Simulation summary

Mo4STe7 (P3m1, trigonal), under biaxial strain of -2.4% in the (0001) plane by LDA => computed band gap 0.22 eV
MgZnSe2 (P3m1, trigonal) by HSE06 => computed band gap 2.62 eV
PbSrNb2O6 (P4/mmm) by r2SCAN => computed band gap 0.00 eV
WMoS4 (P-6m2, hexagonal), +3.6% [0001] uniaxial strain by HSE06@PBE => computed band gap 1.50 eV [experiment: unstrained WMoS4 (alloy, P63/mmc): band gap = 1.4 eV (photoluminescence at ambient conditions)]
SnSi6Ge7 (C2, monoclinic), (100)-plane biaxial strain: +1%, cell clamped out of plane by PBEsol => computed band gap 0.40 eV
Pb5HgS6 (P-6m2, hexagonal) by PBEsol (remark: doubtful: the gap is so narrow that the bands may be crossed or inverted) => computed band gap 0.13 eV
ScInSi2O7 (C2), at 12 GPa by mBJ => computed band gap 6.15 eV
Mo4N3 (I4/mmm), at 4 GPa by PBE => computed band gap 0.00 eV